First-principles data

According to HSE06, HfPtGe [Pnma] (+1.5% biaxial strain in the (010) plane) has a volume per atom of 17 Å^3/atom.
According to PBEsol, RbYIn2Br6 [R3] (-0.8% biaxial strain in the (10-10) plane) has a calculated VBM–CBM gap of 2.9 eV.
At the PET-MAD-S 1.6 (machine-learned potential) level, HgCd2Mg2Te5 [Cm] (under biaxial strain of +2% in the (001) plane, other dimensions fixed) shows an energy difference ΔE with respect to the unstrained lattice of 6.759 meV/atom and a half-trace of the in-plane stress tensor (compression negative) of 1.508 GPa.
According to rev-vdW-DF2, NbHfS3Te [P3m1] (+0.75% uniaxial strain parallel to [1-100]) (remark: doubtful) has a N(E) within ~0.2 eV of EF of 0.583 states/eV per atom.
According to MACE-MPA-0 (machine-learned potential), Mg7Cd [P-6m2] has a second-order elastic constant C44 of 17.86 GPa, a Voigt-Reuss-Hill Poisson ratio ν_VRH of 0.293, an aggregate compressional wave velocity VP of 4.894 km s⁻¹, a S-wave velocity of the polycrystalline material of 2.647 km s⁻¹ and an elastic-constant Debye temperature TD of 311.9 K.
At the r2SCAN level, NiCo3Ta2Si4 [C222] shows a calculated VBM–CBM gap of 0.0 eV.
At the PBEsol level, CuLaGe [P63/mmc] shows a volume per atom of 21 Å^3/atom.
According to PBEsol, SnHg4Se5 [R-3m] (remark: doubtful) has a N(E) within ~0.2 eV of EF of 0.286 states/eV per atom.
According to PBEsol, Al2HgCu2S5 [P1] (Cm-type order, 68% pairs of dissimilar atoms) has a volume per atom of 19 Å^3/atom.
According to r²SCAN+D3(BJ), AlB3N2As2 [Pmm2] has a volume per atom of 14 Å^3/atom.
According to rev-vdW-DF2, Mo2VTe6 [C2/m] has a volume per atom of 26 Å^3/atom.
At the PET-OMat-S+D3(BJ) (machine-learned potential) level, ZrSiS [P4/nmm] ((110) biaxial strain, ε = -3%) shows a volume per atom of 16 Å^3/atom. When unstrained ZrSiS (P4/nmm) is measured, the volume is 16.95 Å³/atom (diffraction).
According to LDA, C5H13N3O3 [P-1] ((001) biaxial strain, ε = -2%) has a calculated smallest direct gap of 3.601 eV.
At the PBEsol level, La2MnCo3P4 [P-4m2] shows a crystallographic density Dx of 7.201 g/cc, an average nearest-neighbor distance of 2.411 Å, a unit-cell edge length a of 3.975 Å, a cell length c of 9.243 Å and a d_avg (Co site to first-shell neighbours) of 2.284 Å.
At the PBEsol level, MnIn2 [P4/mmm] shows a volume per atom of 20 Å^3/atom.
According to optB88-vdW, Pt2Co2GeSi3 [Pm] (+1.8% shear strain between [001] and [010]) has a N(E) within ~0.2 eV of EF of 0.244 states/eV per atom, an energy difference ΔE with respect to the unstrained lattice of 1.423 meV/atom and a shear stress component of 1.790 GPa.